Calculated properties

1. tetragonal ordered Hf0.5Zr0.5N [No. 123]: r2SCAN+rVV10 average volume per atom 11.7 A^3/atom
2. TaWCo6 [P-6m2], -2.4% biaxial strain in the (11-20) plane: GGA-PBEsol average volume per atom 11.0 A^3/atom
3. rhombohedral ordered Ge0.25Si0.75 [No. 160]: PET-OMat-S (machine-learned potential) average volume per atom 21.1 A^3/atom
4. rock-salt vanadium nitride [No. 225]: GGA-PBE average volume per atom 8.7 A^3/atom [experiment: volume 8.79 Å³/atom (diffraction)]
5. NaLi3H4 [Pmmm]: SevenNet-0+D3(BJ) (machine-learned potential) average volume per atom 8.6 A^3/atom
6. MoW2S9 [Cmmm]: MACE-MPA-0 (machine-learned potential) average volume per atom 26.9 A^3/atom
7. Mg3HgSTe3 [P3m1]: GGA-PBE average volume per atom 32.0 A^3/atom
8. tetragonal molybdenum mononitride [No. 139]: PBE+D3(BJ) average volume per atom 11.5 A^3/atom [experiment: MoN (P63mc): volume 10.01 Å³/atom (diffraction)]
9. trigonal PbSi3C3Sn [No. 156]: rev-vdW-DF2 average volume per atom 15.6 A^3/atom
10. HfTiSi2 [Pmn21], -2.25% biaxial strain in the (001) plane: PET-OMAD-S (machine-learned potential) average volume per atom 15.1 A^3/atom
11. MgZnW2O8 [P2], -0.5% uniaxial strain along [001]: GGA-PBEsol average volume per atom 10.9 A^3/atom
12. trigonal As2ScB3N6 [No. 156], P = 8 GPa: GFN1-xTB (tight binding) average volume per atom 9.1 A^3/atom
13. monoclinic Ag5Ti2F13 [No. 12], +0.5% (001) biaxial strain: PET-MAD-S 1.6 (machine-learned potential) average volume per atom 13.5 A^3/atom
14. rhombohedral barium titanate [No. 160]: WC average volume per atom 12.8 A^3/atom [experiment: volume 12.84 Å³/atom (diffraction)]
15. A15 Ti3Ir: GGA-PBE average volume per atom 15.8 A^3/atom [experiment: volume 15.64 Å³/atom (diffraction)]
16. hexagonal Zr3Fe4Sb2 [No. 189]: GGA-PBEsol average volume per atom 16.3 A^3/atom
17. hexagonal MgCdAsCl [No. 187]: SCAN average volume per atom 25.1 A^3/atom
18. wurtzite CdSe [P63mc]: MS2 average volume per atom 28.5 A^3/atom [experiment: volume 28.05 Å³/atom (diffraction)]
19. sanmartinite (zinc tungstate), -1% (100) biaxial strain: PET-OMat-S+D3(BJ) (machine-learned potential) average volume per atom 11.2 A^3/atom [experiment: unstrained ZnWO4 (P2/c): volume 11.03 Å³/atom (diffraction)]
20. trigonal TiMoCN [No. 156], uniaxial [1-100] strain of +0.5%: GGA-PBE average volume per atom 10.3 A^3/atom
21. gallium arsenide: AM05 average volume per atom 23.3 A^3/atom [experiment: volume 22.59 Å³/atom (diffraction)]
22. cubic mercury telluride [No. 216]: PBE+D4 average volume per atom 35.1 A^3/atom [experiment: volume 34.01 Å³/atom (diffraction)]
23. CsCl-type PdCu, P = 3 GPa: GGA-PBEsol average volume per atom 12.8 A^3/atom [experiment: PdCu (Pm-3m) at ambient pressure: volume 13.34 Å³/atom (diffraction)]
24. ferroelectric lithium tantalate: vdW-DF average volume per atom 11.1 A^3/atom [experiment: volume 10.56 Å³/atom (diffraction)]
25. Ca2Cr2O5 [Pbam]: GGA-PBEsol (remark: not the ground state) average volume per atom 11.4 A^3/atom
26. cubic LaSnAlTiO6 [No. 216], uniaxial [001] strain of -3.6%: PET-OMAD-S (machine-learned potential) average volume per atom 11.2 A^3/atom
27. orthorhombic La2AuAs3Si3 [No. 38], P = 1 GPa: GGA-PBEsol average volume per atom 21.2 A^3/atom
28. PbCdTe2 [R3m]: PBE+D3(BJ) average volume per atom 37.1 A^3/atom
29. orthorhombic ordered In0.5Al0.5N [No. 26]: GGA-PBEsol average volume per atom 12.8 A^3/atom
30. rhombohedral ordered Ge0.6Si0.4 [No. 166], +2.4% (0001) biaxial strain: GGA-PBEsol average volume per atom 22.4 A^3/atom
31. Cu2Te [Imm2]: GGA-PBE average volume per atom 21.5 A^3/atom
32. B2 PdAl [Pm-3m], at 10 GPa: PET-OMAD-S (machine-learned potential) average volume per atom 13.3 A^3/atom